DFT results

Formula	Space group	System	Functional	Remark	Result	experiment
monoclinic Sm4AsS3	C2/m, No. 12	-	r2SCAN	-	volume per atom 23.6 Å^3/atom	-
TlVO3	Pm-3m	-	r2SCAN	-	density 8.81 g/cm3; energy above the lowest-energy combination of other phases 300 meV/atom; cohesion energy 4.86 eV/atom; Fermi-level density of states 0.31 per eV per atom	TlVO3 (Pbcm): density 6.09 g/cm³ (290 K)
tetragonal Sn5OsRu8ReTa3Lu2	I-4m2, No. 119	-	r2SCAN	-	magnetic moment 0.00 μ_B/atom	-
tetragonal germanium (Ge)	P4_32_12, No. 96	-	r2SCAN	-	volume per atom 20.9 Å^3/atom	volume 20.45 Å³/atom (diffraction)
tetragonal TmFePt6 intermetallic	P4/mmm, No. 123	-	r2SCAN	-	formation energy per atom -0.72 eV/atom	-
triclinic BaZrNbSe5 (barium zirconium niobium selenide)	P-1, No. 2	-	r2SCAN	the magnetic order is undecided	magnetic moment 0.01 μ_B/atom	-
ScHfFe6	P-6m2	-	r2SCAN	-	volume per atom 14.1 Å^3/atom	-
Tl2RaGeTe4	I-42m	(310) surface	r2SCAN	-	surface energy γ 0.24 J/m2	-